Computed values

1. PrH3O3 [P63/m]: LDA highest spin magnetic moment among all atomic sites 2.080 μ_B
2. Ba₂ZrSnO₆ [Fm-3m], [001], [110] shear strain component = +3.6%: LDA (VWN) calculated min. direct gap 4.052 eV [lab value: unstrained BaZr0.5Sn0.5O3 (alloy, Pm-3m): band gap = 4.2 eV (UV-vis diffuse reflectance at room temperature)]
3. cubic rubidium cadmium trifluoride [Pm-3m], [001], [110] shear strain component = +2.25%: GGA-PBEsol electron effective mass m* 0.42 m_e
4. 1T-rhodium ditelluride [P-3m1]: LDA average volume per atom 22.9 Å3/atom [lab value: RhTe2 (Pa-3): volume = 22.27 Å³/atom (diffraction)]